First-principles data

Task: estimate the r2SCAN result for ZrTe (space group P-6m2).
Answer: unit cell dimension a 3.808 Å, unit-cell parameter c 3.867 Å, calculated density 7.484 g/cm^3, average nearest-neighbor distance 2.928 Å, smallest first-neighbour distance of tellurium 2.928 Å and distance from tellurium to the furthest atom in its first coordination sphere 2.928 Å
When ZrTe (P-6m2) is measured, a = 3.763, c = 3.862 Å (diffraction).